Crystal & Symmetry & Case & experimental value & Theory & Remark & Index of refraction & Optical birefringence \\
\hline
double perovskite strontium yttrium tantalate & - & - & - & DFT (r2SCAN) & of the electrons alone, at long wavelengths & 2.01 & 0.00999 \\
double perovskite barium zinc tungstate & - & single point on the r2SCAN geometry & - & r2SCAN with independent particles and HSE06's gap, at 589 nm & - & 2.19 & 0.000 \\
anglesite (PbSO4) & Pnma & - & refractive index = 1.89 (anglesite, at 589 nm), size of the birefringence = 0.017 (anglesite, single crystal, at 589 nm, natural gem crystal) & BLYP & of the electrons alone, at long wavelengths & 1.86 & 0.0366 \\
neodymium aluminate (NdAlO$_3$) & R-3c & - & - & PBE0 & of the electrons alone, at long wavelengths & 2.01 & 0.0268 \\
wolframite-type magnesium molybdate & P2/c & - & MgMoO4 (C2/m): refractive index = 1.82 (powder, at 589 nm, least principal value, grain immersion in white light) & DFT (r2SCAN) & of the electrons alone, at long wavelengths & 2.11 & 0.264 \\
barium tetratitanate (BaTi$_4$O$_9$) & Pmmn & - & refractive index = 2.44 (orthorhombic, at 589 nm, greatest principal value) & RPBE & of the electrons alone, at long wavelengths & 2.36 & 0.0585 \\
rutile ZnF2 & P42/mnm & - & refractive index = 1.497 (rutile, single crystal) & DFT (r2SCAN) & of the electrons alone, at long wavelengths & 1.54 & 0.0302 \\
Er-211 (Er211) & - & - & - & DFT-PBE & of the electrons alone, at long wavelengths & 2.53 & 0.534 \\